Computed values

## Li<sub>2</sub>In<sub>2</sub>SiSe<sub>6</sub> (Cc, no. 9), on the r2SCAN+rVV10 structure
r2SCAN0 results
calculated minimum direct band gap: 3.38 eV
experiment: optical gap = 2.54 eV (at an unstated temperature)

## CdO (Fm-3m, no. 225)
PBE0 results
calculated minimum direct band gap: 2.92 eV
experiment: smallest direct gap = 2.28 eV

## antifluorite Na<sub>2</sub>Se (Fm-3m, no. 225), on the r2SCAN+rVV10 structure
HSE06 with spin-orbit coupling results
calculated minimum direct band gap: 2.92 eV

## Sr<sub>2</sub>Co<sub>2</sub>O<sub>5</sub> (Ima2, no. 46)
HSEsol results
calculated minimum direct band gap: 2.60 eV

## BaFeF4 (Cmc21)
HSE06+D3 results
calculated minimum direct band gap: 4.01 eV

## rutile TiO2 (P42/mnm)
BEEF-vdW results
calculated minimum direct band gap: 1.85 eV
experiment: smallest direct gap = 3.2 eV (rutile)

## K2Te (Fm-3m)
PBE+D3 results
calculated minimum direct band gap: 2.34 eV

## diamond cubic Si (Fd-3m), on the r2SCAN structure
HSE06 hybrid DFT results
calculated minimum direct band gap: 3.31 eV
experiment: smallest direct gap = 3.4 eV (diamond, approximate)

## MnSiO<sub>3</sub> (P2<sub>1</sub>/c, no. 14)
PBE+U results
calculated minimum direct band gap: 3.17 eV

## NaLuS<sub>2</sub> (R-3m, no. 166)
HSEsol results
calculated minimum direct band gap: 4.21 eV

## MnBr<sub>2</sub> (P-3m1, no. 164)
r2SCAN meta-GGA results
calculated minimum direct band gap: 3.66 eV
experiment: MnBr2 (P-3m1): band gap = 5.1 eV (film, 2 layers, 1.7 K, scanning tunnelling spectroscopy)

## ZrS<sub>3</sub> (P2<sub>1</sub>/m, no. 11)
OFR2 results
calculated minimum direct band gap: 1.35 eV
experiment: smallest direct gap = 2.57 eV (ZrSe3 type, single crystal, E perpendicular to b, optical absorption)

## Ba<sub>5</sub>In<sub>4</sub>Te<sub>4</sub>S<sub>7</sub> (Imm2, no. 44), on the r2SCAN+rVV10 structure
PBEsol-1/2 results
calculated minimum direct band gap: 2.19 eV
experiment: band gap = 2.13 eV (optical absorption edge)

## CsLu7Se11 (Cmce), on the r2SCAN+rVV10 structure
LC-ωPBE results
calculated minimum direct band gap: 6.90 eV

## AgAlTe2 (I-42d)
OFR2 results
calculated minimum direct band gap: 1.40 eV
experiment: band gap = 2.27 eV (chalcopyrite, 300 K)

## TlHgCl3 (Pnma)
HSE06+D3 results
remark: D3 may have made this false
calculated minimum direct band gap: 3.76 eV
experiment: band gap = 2.74 eV (single crystal, 292 K, optical absorption edge)

## marcasite-type OsP2 (Pnnm)
PBE0 results
calculated minimum direct band gap: 2.52 eV

## bismite (Bi<sub>2</sub>O<sub>3</sub>)
HSEsol results
calculated minimum direct band gap: 3.55 eV
experiment: Bi2O3 (β, tetragonal, P-421c): band gap = 2.58 eV

## Sm<sub>2</sub>Mn<sub>3</sub>Sb<sub>4</sub>S<sub>12</sub> (C2/m, no. 12), on the r2SCAN structure
HISS results
remark: 4f levels left out
calculated minimum direct band gap: 2.32 eV
experiment: optical gap = 1.5 eV

## chalcopyrite LiInTe<sub>2</sub> (I-42d, no. 122)
r2SCANh results
calculated minimum direct band gap: 2.44 eV
experiment: band gap = 1.46 eV (chalcopyrite)

## antifluorite Na2S (Fm-3m)
r2SCAN-L results
calculated minimum direct band gap: 2.94 eV

## inverse spinel MgIn<sub>2</sub>S<sub>4</sub> (Imma, no. 74), on the r2SCAN structure
r2SCAN0 results
calculated minimum direct band gap: 2.96 eV

## CaTaO<sub>2</sub>N (Pmc2<sub>1</sub>, no. 26), on the r2SCAN structure
HSE06 hybrid DFT results
calculated minimum direct band gap: 2.74 eV
experiment: CaTaO2N (orthorhombic perovskite, Pnma): band gap = 2.4 eV (powder, diffuse reflectance)

## Tl2S (R3)
rev-vdW-DF2 results
calculated minimum direct band gap: 1.05 eV
experiment: band gap = 1.12 eV (anti-CdI2-type superstructure, optical absorption)

## TbScO3 (Pnma)
revPBE+D3 results
remark: 4f levels left out
calculated minimum direct band gap: 4.55 eV
experiment: TbScO3 (Pnma): band gap = 5.61 eV (film, ellipsometry)

## double perovskite Ba<sub>2</sub>MgWO<sub>6</sub>
PBE0 results
calculated minimum direct band gap: 5.23 eV

## Pb<sub>3</sub>(B<sub>3</sub>O<sub>7</sub>)(NO<sub>3</sub>) (Pnma, no. 62)
PBE+D3 results
calculated minimum direct band gap: 3.09 eV

## CsCdAuS<sub>2</sub> (Cmme, no. 67)
rev-vdW-DF2 results
calculated minimum direct band gap: 2.31 eV

## KY(TeO<sub>3</sub>)<sub>2</sub> (Pnma, no. 62)
HSEsol results
calculated minimum direct band gap: 4.15 eV

## layered perovskite Sr<sub>2</sub>Nb<sub>2</sub>O<sub>7</sub> (Cmc2<sub>1</sub>, no. 36)
B3LYP results
calculated minimum direct band gap: 4.76 eV
experiment: band gap = 3.9 eV (layered perovskite)

## ZnS2 (Pa-3), on the r2SCAN structure
DD-r2SCANH with spin-orbit coupling results
calculated minimum direct band gap: 2.93 eV

## KLuW<sub>2</sub>O<sub>8</sub> (C2/c, no. 15)
r2SCAN+rVV10 results
calculated minimum direct band gap: 3.99 eV